Simulation summary

lanthanum copper oxysulfide (space group P4/nmm, No. 129) by evGW@r2SCAN -> theoretical bandgap energy 3.32 eV [measured: band gap 3.1 eV (ZrCuSiAs type)]
GaMn (space group P2_13, No. 198) by DFT (LDA) -> magnetic moment 1.27 μB per atom
NaC2O2 (space group C2/m, No. 12) by AM05 (remark: doubtful) -> theoretical bandgap energy 2.26 eV
Cu3Pt2Sr (space group P6/mmm, No. 191), on the lattice of SrPt2Au3 by DFT-HSE06 -> theoretical bandgap energy 0.00 eV
Ru4V7Nb (space group Cm, No. 8) by DFT-PBEsol -> average volume per atom 13.4 Å3/atom
Pb3HgSnTe5 (space group R3m) by rev-vdW-DF2 -> average volume per atom 34.1 Å3/atom
Zr3C2As (space group P63/mmc), on the lattice of Ti3C2As by DFT-r2SCAN -> N(E) within ~0.4 eV of EF 0.311 states/eV per atom
Sc2S3 (space group P-3m1) by rev-vdW-DF2 -> E_form -2.05 eV/atom [measured: Sc2S3 (Fddd): formation enthalpy -1171.5 kJ/mol (298 K)]
W2ScCuO8 (space group C2/c, No. 15) by DFT-r2SCAN -> theoretical bandgap energy 0.94 eV
Cr2S3 (space group R-3c) by DFT-PBEsol -> lowest optical phonon frequency at Γ (imaginary shown as negative) 165.9 cm^-1
Ga4PAsSb2 (space group R3m, No. 160), at 6 GPa by DFT-r2SCAN -> lowest optical phonon frequency at Γ (imaginary shown as negative) 38.90 cm^-1
cubic germanium telluride (space group Fm-3m, No. 225) by DFT (LDA) -> average volume per atom 25.5 Å3/atom [measured: volume 27.16 Å³/atom (diffraction)]
SrLiNaBr4 (space group Cm, No. 8) by DFT-PBEsol (remark: doubtful) -> directionally averaged hole effective mass (harmonic mean) 1.713 m0
Cu3K2CsAs2 (space group R-3m, No. 166), at 2 GPa by EV93 (remark: doubtful) -> ε∞ (isotropic average) 7.717, n_avg (long-wavelength limit, mean over directions) 2.778
Sr3CaF8 (space group I4/mmm) by HSE12s -> theoretical direct gap Eg,dir 9.638 eV
GaIn3P2Sb2 (space group C2, No. 5), +3% biaxial strain in the (100) plane, other dimensions held by DFT-HSE06 -> theoretical bandgap energy 0.37 eV